Calculated properties

Al6P5As (C222), N substituting for As, 1 in 6 | r²SCAN | lattice constant a 5.476 Å | unit-cell parameter b 16.43 Å | unit-cell parameter c 5.462 Å | mean distance between the dopant and its 4 nearest neighbours 2.010 Å | lattice volume change on a per-atom basis -2.112 %
pyrite-type GeN2 (Pa-3), Ti substituting for Ge, 1 in 8 | r²SCAN | lattice constant a 4.708 Å | mean distance between the dopant and its 6 nearest neighbours 2.051 Å | lattice volume change on a per-atom basis 1.887 %
Pb2Ga19N9P12 (No. 8), intermediate pair | r²SCAN | lattice constant a 6.205 Å | unit-cell parameter b 10.85 Å | unit-cell parameter c 21.16 Å | minimum distance between the two lead atoms 3.409 Å
NiMn5S8 (No. 119), substitutional copper on the manganese site (4-fold site), site fraction 1/10 | GGA-PBEsol | lattice constant a 6.709 Å | unit-cell parameter c 9.474 Å | mean distance between the dopant and its 4 nearest neighbours 2.192 Å | lattice volume change on a per-atom basis 0.019 %
Pd3IrSc4 (No. 123), substitutional silver on the palladium site (14-fold site), site fraction 1/12 | r²SCAN | lattice constant a 3.233 Å | unit-cell parameter c 13.50 Å | mean distance between the dopant and its 14 nearest neighbours 3.054 Å | lattice volume change on a per-atom basis 0.756 %
SnGa2Au5La (No. 123) | r²SCAN | lattice constant a 4.532 Å | unit-cell parameter c 8.827 Å
Ag3PSe4 (No. 31), substitutional aluminum on the silver site (site 2 of 2), site fraction 1/12 | r²SCAN | lattice constant a 7.983 Å | unit-cell parameter b 7.539 Å | unit-cell parameter c 6.541 Å | mean distance between the dopant and its 6 nearest neighbours 2.846 Å | lattice volume change on a per-atom basis 0.781 %
PdRhLaP2, (100)-cut slab, ~8 Å thick, indexed on the ordered crystal's axes | GGA-PBEsol | lattice constant a 4.222 Å | unit-cell parameter b 9.499 Å | nearest-neighbor distance averaged over all atoms 2.482 Å | thickness d from the bottommost to the topmost atom 6.655 Å
MoWO6 (No. 6), substitutional chlorine on the oxygen site (site 1 of 6), site fraction 1/24 | r2SCAN+rVV10 | lattice constant a 4.015 Å | unit-cell parameter b 3.706 Å | unit-cell parameter c 7.115 Å | mean distance between the dopant and its 2 nearest neighbours 2.396 Å | lattice volume change on a per-atom basis 4.220 %
Ga2MnCr3 (No. 99) | r²SCAN | lattice constant a 2.913 Å | unit-cell parameter c 8.504 Å
Ti3PtSi4 (Pm), Ta substituting for Ti (site 3 of 3), 1 in 12 | r²SCAN | lattice constant a 4.908 Å | unit-cell parameter b 3.716 Å | unit-cell parameter c 6.482 Å | mean distance between the dopant and its 7 nearest neighbours 2.654 Å | lattice volume change on a per-atom basis 0.326 %
ScOBr, substitutional zirconium on the scandium site in a sheet, site fraction 1/8 | HSE | lattice constant a 3.565 Å | unit-cell parameter b 3.976 Å | thickness d from the bottommost to the topmost atom 5.870 Å | mean distance between the dopant and its 4 nearest neighbours 2.195 Å | change in the in-plane area per atom 1.037 %
GeSbTe3 (R-3) | HSE06+D3 | lattice constant a 7.237 Å | unit-cell parameter c 21.63 Å | calculated density 5.861 g cm⁻³ | nearest-neighbor distance averaged over all atoms 2.648 Å | mean interlayer distance 7.209 Å
Cu3SbSe4 (No. 215), substitutional arsenic on the antimony site, site fraction 1/4 | r²SCAN | lattice constant a 5.632 Å | mean distance between the dopant and its 4 nearest neighbours 2.487 Å | lattice volume change on a per-atom basis -1.373 %
open-framework Si (Si24), substitutional beryllium (site 2 of 3), dopant: Be, 2.78% | r²SCAN | lattice constant a 3.766 Å | unit-cell parameter b 10.73 Å | unit-cell parameter c 12.74 Å | mean distance between the dopant and its 4 nearest neighbours 2.281 Å | lattice volume change on a per-atom basis -1.167 %
rutile-type ZrO2 (P42/mnm), F substituting for O, 12.5% F | r²SCAN | lattice constant a 4.950 Å | unit-cell parameter c 3.246 Å | mean distance between the dopant and its 3 nearest neighbours 2.322 Å | lattice volume change on a per-atom basis 2.787 %
Ti2GaN (P63/mmc), Mo substituting for Ti, 1 in 16 | r²SCAN | lattice constant a 2.992 Å | unit-cell parameter c 13.29 Å | mean distance between the dopant and its 3 nearest neighbours 2.160 Å | lattice volume change on a per-atom basis -0.185 %
Ga4AlP2Sb3 (Cm), Se substituting for P (next to 1 Al and 3 Ga), 1 in 6 | r²SCAN | lattice constant a 7.284 Å | unit-cell parameter b 4.209 Å | unit-cell parameter c 17.03 Å | mean distance between the dopant and its 4 nearest neighbours 2.640 Å | lattice volume change on a per-atom basis 1.659 %
Al4PAs3 (No. 6) | r²SCAN | lattice constant a 6.524 Å | unit-cell parameter b 3.969 Å | unit-cell parameter c 6.873 Å
V8GaC4 (P-1) | r²SCAN | lattice constant a 2.862 Å | unit-cell parameter b 7.014 Å | unit-cell parameter c 7.565 Å
Sn2Rh3Y (No. 183), substitutional bismuth on the tin site, site fraction 1/12 | r²SCAN | lattice constant a 5.688 Å | unit-cell parameter c 4.234 Å | mean distance between the dopant and its 6 nearest neighbours 2.708 Å | lattice volume change on a per-atom basis 0.643 %
InLiK2As2 (No. 64) | HSE | lattice constant a 12.89 Å | unit-cell parameter b 15.66 Å | unit-cell parameter c 6.396 Å | calculated density 3.599 g cm⁻³ | nearest-neighbor distance averaged over all atoms 2.948 Å | shortest interatomic contact 2.703 Å [measured: a = 12.853, b = 15.514, c = 6.392 Å (diffraction, on the paper's own axes)]
In2TlRbCl4 (No. 10), substitutional sodium on the rubidium site, site fraction 1/4 | HSE | lattice constant a 7.897 Å | unit-cell parameter b 4.604 Å | unit-cell parameter c 7.990 Å | mean distance between the dopant and its 6 nearest neighbours 2.915 Å | lattice volume change on a per-atom basis -1.743 %
stannite Cu2HgSnSe4 (I-42m), Si substituting for Cu, 1 in 8 | r²SCAN | lattice constant a 5.878 Å | unit-cell parameter c 11.84 Å | mean distance between the dopant and its 4 nearest neighbours 2.328 Å | lattice volume change on a per-atom basis 3.594 %